DFT results

At the DFT-PBEsol level, RbAgC2N2 (space group R-3m, rhombohedral) shows a bulk elastic modulus of 11 GPa. According to rVV10, C5H6N2O5 (space group P-1) has an atomic volume of 9.1 Å^3/atom. Measurements on it find a volume of 9.51 Å³/atom (298 K, diffraction). At the r2SCAN+rVV10 level, MnPdSeS3 (space group Cm, monoclinic) (under uniaxial strain of +0.8% in the [010] direction) shows an atomic volume of 19.0 Å^3/atom. According to HSE12, La2SnBr2 (space group R-3m, rhombohedral) ((0001) biaxial strain, ε = -2%) has a theoretical minimum direct band gap of 0.842 eV.